Simulation summary

PET-OMat-S (machine-learned potential) gives ordered In₀.₈Ga₀.₂As [I4̄] a GH of 27.07 GPa, a Hill-averaged Young's modulus of 68.85 GPa, an elastic constant C11 of 80.22 GPa, an elastic constant C12 of 31.84 GPa, an elastic constant C13 of 38.38 GPa and an elastic constant C33 of 74.99 GPa.
WC predicts that Mn₂Co₃Si [P3̄m1] has a density of states within about 0.2 eV of the Fermi energy of 0.327 states/eV per atom, a spin polarization ratio near the Fermi energy of 99.74 % and a largest single-site spin moment (m_max) of 2.842 Bohr magnetons.
r²SCAN predicts that C₁₂H₁₂Br₄CuN₂ [P1̄] has a density of states within about 0.4 eV of the Fermi energy of 0.086 states/eV per atom.
Measurements on unstrained GaPO4 (P3121) find a band gap of 7.1 eV. HSE predicts that CrVO4-type GaPO4 [Cmcm] (on the lattice of AlPO4) has a calculated electronic band gap of 5.71 eV.
r²SCAN+D3(BJ) predicts that C₄Br₄S₃ [P1̄] has a calculated electronic band gap of 1.51 eV.
HSE gives NpBr3 [P63/m] (+1.6% biaxial strain in the (0001) plane) a calculated electronic band gap of 3.31 eV.
HSE predicts that ordered AlAs₀.₈Sb₀.₂ [I4̄] (+1.5% uniaxial strain along [001]) has a cell parameter a of 9.081 angstrom, a cell parameter along the c axis of 5.860 angstrom, a ρ of 3.823 g/cm³, an avg. NN distance rNN of 2.483 angstrom, a shortest As–neighbor distance in the first coordination shell of 2.464 angstrom and a first-shell As bond distance (max.) of 2.478 angstrom.
HSE predicts that Cd₄ZnSTe₄ [R3m] has an average volume per atom of 32.0 Å3/atom.
GW (G0W0@r²SCAN) gives SnSb₂Te₄ [R3̄m] (+1.5% uniaxial strain along [1-100]) (remark: doubtful) a calculated lowest direct band-gap energy E_dir of 0.380 eV.
LDA predicts that IrCo₂ [P3̄m1] has a density of states within about 0.4 eV of the Fermi energy of 1.317 states/eV per atom and a largest single-site spin moment (m_max) of 1.461 Bohr magnetons.
r²SCAN gives permingeatite (Cu₃SbSe₄) (-2.25% biaxial strain in the (110) plane, other dimensions held) an avg. NN distance rNN of 2.389 angstrom, a shortest Sb–neighbor distance in the first coordination shell of 2.572 angstrom and a first-shell Sb bond distance (max.) of 2.585 angstrom.
optB88-vdW predicts that Ni₂AgCu₃Al₂ [R3m] has a density of states within about 0.2 eV of the Fermi energy of 0.385 states/eV per atom.
HSE predicts that ScBiS₃ [R3c] (+1% biaxial strain in the (0001) plane) has a perpendicular strain ε⊥ along the (0001) normal of -0.903 %.
r²SCAN predicts that ordered AlP₀.₆As₀.₄ [C2] has a formation energy from the elements of -0.70 eV atom⁻¹.
r²SCAN+SOC predicts that PuGa [P4/mmm] (remark: not the ground state) has a net magnetization of 2.66 Bohr magnetons per atom.
OFR2 gives La₃CeCu₂O₈ [Amm2] (at 6 GPa) a spin polarization ratio near the Fermi energy of 13.81 % and a largest single-site spin moment (m_max) of 0.107 Bohr magnetons.